r2SCAN run on La4SeS3Po2 (Cm) finished: harmonic mean of the directional hole effective masses = 0.514 m₀, Voigt–Reuss–Hill shear modulus = 22.00 GPa, Hill-averaged Young's modulus = 57.96 GPa, highest Γ-point phonon frequency of the simulation cell = 259.0 cm^-1, ΔH_mix relative to La2S2Po (P-3m1) and La2Se2Po (P-3m1) = 5.834 meV atom⁻¹, Poisson's ratio (Voigt–Reuss–Hill average) = 0.317
vdW-DF2 run on HfLi2N2 (P-3m1, #164) finished: mean atomic volume = 10.4 Å^3/atom
LDA run on ordered W0.5Mo0.5O2 (R3m, #160) finished: conduction-band effective mass = 0.61 m₀
BEEF-vdW run on CoNbSi (F-43m, #216) finished: mean atomic volume = 14.9 Å^3/atom
HSE06 run on Zr2VC3 (Immm) finished: electronic density of states near the Fermi level (within about 0.2 eV) = 0.268 states/eV per atom
PET-MAD-S 1.6 (machine-learned potential) run on rock-salt SnTe (Fm-3m), +3% uniaxial strain along [110] finished: mean atomic volume = 32.9 Å^3/atom; vs measured: unstrained SnTe (Fm-3m): volume = 31.45 Å³/atom (diffraction)
r2SCAN+D3(BJ) run on Y2Sc3In2N7 (R3m), -1.5% biaxial strain in the (0001) plane finished: elastic strain energy = 8.015 meV atom⁻¹, ⟨σ_∥⟩ (tension positive) = -7.003 GPa
r2SCAN run on ordered Zn0.2Cd0.2Hg0.6S0.2Te0.8 (Cm, #8) finished: highest Γ-point phonon frequency of the simulation cell = 258.6 cm^-1, ΔH_mix relative to Cd2Hg3STe4 (Cm) and Zn2Hg3STe4 (Cm) = 2.452 meV atom⁻¹
HSE06 run on Mg3Nb2O8 (C2/m), -1.5% uniaxial strain along [001] finished: maximum first-shell bond length around niobium = 1.910 Å, mean transverse strain ε_trans = 0.365 %
HSE06 run on NiPt (R-3m, #166) finished: net spin moment = 0.59 μB per atom; vs measured: NiPt (disordered, Fm-3m): saturation moment per atom = 0.25 μB (disordered, vibrating sample magnetometer)
WC run on Au3Ag (Cmmm) finished: electronic density of states near the Fermi level (within about 0.2 eV) = 0.302 states/eV per atom, average Fermi velocity = 11.62 10⁵ m/s
HSE06 run on AlLaSe2 (P21, #4), on the lattice of LaGaSe2 finished: computed direct band gap = 1.039 eV
PBEsol on HSE06 bands+SOC run on Be2SeTe (P-4m2) finished: orientation-averaged electron mobility at 300 K = 545.5 cm²/(V s), μ_e in the basal plane at 300 K = 639.6 cm²/(V s), electron mobility along the c axis at 300 K = 357.3 cm²/(V s), isotropically averaged hole mobility (T = 300 K) = 473.4 cm²/(V s), hole mobility perpendicular to the c axis at 300 K = 516.5 cm²/(V s), hole mobility parallel to c at T = 300 K = 387.3 cm²/(V s)
HSE06 run on BiSr2Cl2 (I4/mmm, #139) (remark: without LO-TO splitting) finished: highest optical phonon frequency at Γ = 247 cm^-1
MEAM (force field) run on PdV5 (Cmmm, #65) (remark: doubtful: it relaxed to a cell whose proportions differ from the given one's by over 8%; without LO-TO splitting) finished: highest optical phonon frequency at Γ = 285 cm^-1
PBEsol+DMFT run on Ta2W2Mo (I4mm) finished: maximum long-time d-shell magnetic moment in the paramagnetic phase = 0.041 μ_B, largest instantaneous d-shell magnetic moment = 1.719 μ_B, quasiparticle mass renormalisation = 1.014
PET-MAD-S 1.6 (machine-learned potential) run on Lu3LaN2Se2F2 (Cm, #8), +0.5% biaxial strain in the (010) plane finished: mean atomic volume = 19.1 Å^3/atom
HISS run on AlBi2Ca2BO8 (Cm, #8) finished: computed energy band gap = 4.76 eV
r2SCAN run on lutetium niobate (P4/nbm, #125) finished: conduction-band effective mass = 3.37 m₀
HSE06 run on SnBa2S4 (P21/m, #11) finished: computed energy band gap = 3.26 eV
PBEsol run on Pb2MgCrO6 (I4/m) finished: formation energy from the elements = -1.66 eV atom⁻¹
HSE06+D3 run on AuPS2 (Pm, #6), -1% biaxial strain in the (100) plane finished: mean atomic volume = 22.7 Å^3/atom
r2SCAN+SOC run on MgSn4Se5 (R-3m), +1% biaxial strain in the (0001) plane finished: elastic strain energy = 1.291 meV atom⁻¹, ⟨σ_∥⟩ (tension positive) = 0.807 GPa
HSE06 run on GaMn2Y2 (Cmmm, #65) finished: formation energy from the elements = 0.66 eV atom⁻¹
r2SCAN run on RuSi (Pnma) finished: room-temperature resistivity = 35.9 μΩ cm
PBEsol run on Pd9InSb2 (P-3m1), +2.25% shear strain between [0001] and [1-100] (remark: without LO-TO splitting) finished: highest optical phonon frequency at Γ = 207 cm^-1
LDA run on ZrLiNO (P-6m2, #187) finished: harmonic mean of the directional hole effective masses = 1.197 m₀, Voigt–Reuss–Hill shear modulus = 66.34 GPa, Hill-averaged Young's modulus = 176.9 GPa, elastic constant C11 = 234.2 GPa, elastic constant C12 = 187.0 GPa
PBEsol run on TaGaBa2O6 (Fm-3m, #225), on the lattice of Ba2InTaO6 finished: minimum optical phonon frequency ω_min at the Γ point (imaginary modes negative) = 100.8 cm^-1, average electronic part of the relative permittivity = 4.997, static refractive index n(0) averaged over directions = 2.236, n_e − n_o = 0.000
PBEsol run on GaAlN2 (P-4m2), at 2.5 GPa finished: minimum optical phonon frequency ω_min at the Γ point (imaginary modes negative) = 161.2 cm^-1, lattice thermal conductivity at 300 K, averaged over x, y and z = 111.4 W m⁻¹ K⁻¹, κ_lat ⊥ c at 300 K = 129.5 W m⁻¹ K⁻¹, phonon thermal conductivity along the c-axis at 300 K = 75.28 W m⁻¹ K⁻¹, isotropic average of the lattice thermal conductivity tensor at 300 K in the absence of isotopic disorder = 119.9 W m⁻¹ K⁻¹
r2SCAN+D4 run on Zn2Si (Fm-3m, #225) (remark: doubtful) finished: electronic density of states near the Fermi level (within about 0.4 eV) = 0.222 states/eV per atom
PBEsol run on chalcopyrite silver aluminum diselenide (I-42d, #122) finished: minimum optical phonon frequency ω_min at the Γ point (imaginary modes negative) = 24.98 cm^-1
HSE06 run on ordered Rb0.2Cs0.4K0.4F (C2/m, #12) finished: v_t (polycrystal) = 1.863 km/s, θ_D from the mean sound velocity = 215.8 K